Q: What does PBEsol give for monoclinic CsAlS2 (C2/c) (-0.75% uniaxial deformation along [010])?
A: The V/N is 29.9 Å^3/atom.

Q: What does r2SCAN give for cubic Cu4MgCd3Bi4 (P-43m)?
A: The theoretical energy band gap is 0.00 eV.

Q: What does HSE06 give for orthorhombic Mg2TiSiN4 (Pmn21) (under biaxial strain of +1% in the (001) plane)?
A: The theoretical energy band gap is 3.96 eV.

Q: What does HSE06 give for FeSi-type ruthenium monosilicide (P213) (+1.6% uniaxial deformation along [110])?
A: The density is 8.285 g cm⁻³, the average nearest-neighbor distance is 2.366 Å, the minimum first-shell distance around Si is 2.357 Å, the maximum distance from Si to its first-shell neighbors is 2.961 Å and the mean transverse normal strain is -0.405 %.
Experiment gives unstrained RuSi (FeSi type, P213) a density of 8.25 g/cm³.

Q: What does rev-vdW-DF2 give for Lu2CCl2 (R-3m) (+1% uniaxial strain along [1-100])?
A: The elastic strain energy is 0.837 meV/atom and the uniaxial stress (+ tensile, − compressive) is 1.434 GPa.

Task: estimate the HSE12 result for orthorhombic Au6Sn2Bi3Sb (Amm2).
Answer: theoretical energy band gap 0.00 eV

Task: estimate the LDA result for monoclinic YLuCl2Br4 (C2) (remark: doubtful: it includes the strain energy of another functional's geometry).
Answer: formation energy from the elements -2.26 eV atom⁻¹

Q: What does HSE06 give for HfWMn4 (P-3m1)?
A: The theoretical energy band gap is 0.00 eV.

Q: What does PBEsol give for tetragonal Pt4Mg3Al (I4/mmm)?
A: The V/N is 15.0 Å^3/atom.

Q: What does PET-OMAD-S (machine-learned potential) give for trigonal Mg3Zn3S4Se2 (P3m1)?
A: The VRH shear modulus G is 20.15 GPa, the VRH Young's modulus is 54.32 GPa, the elastic stiffness constant C11 is 89.13 GPa, the elastic stiffness constant C12 is 46.22 GPa, the elastic stiffness constant C13 is 39.92 GPa and the elastic stiffness constant C33 is 106.3 GPa.

Task: estimate the PBEsol result for tetragonal BaCa3Mg4Sb4H4 (I4mm) (remark: without LO-TO splitting).
Answer: ω_max(Γ) 919 cm^-1

Q: What does PBEsol give for MnAg3 (I4/mmm) (on the lattice of MnPd3)?
A: The average nearest-neighbor distance is 2.717 Å and the average distance from the Ag site to its 12 nearest neighbors is 2.729 Å.

Task: estimate the r2SCAN result for monoclinic Ni2Fe (P2/m).
Answer: net spin moment 1.42 Bohr magnetons per atom
In the lab, Ni2Fe (alloy, Fm-3m) shows a saturation moment per atom of 1.444 μB (2 K, SQUID).

Task: estimate the GFN1-xTB (tight binding) result for orthorhombic V3C (Cmcm) (remark: doubtful: it relaxed to a cell whose proportions differ from the given one's by over 8%).
Answer: V/N 11.6 Å^3/atom

Task: estimate the AM05 result for hexagonal Ti2Se (P63/mmc).
Answer: V/N 16.9 Å^3/atom
In experiments on Ti2Se (Pnnm), the volume is 16.46 Å³/atom (diffraction).

Q: What does PBEsol give for tetragonal Sr3Ge2O7 (I4/mmm) (+1.5% uniaxial deformation along [110])?
A: The mh* (harmonic average over directions) is 1.365 m0, the elastic strain energy is 1.919 meV/atom and the uniaxial stress (+ tensile, − compressive) is 3.583 GPa.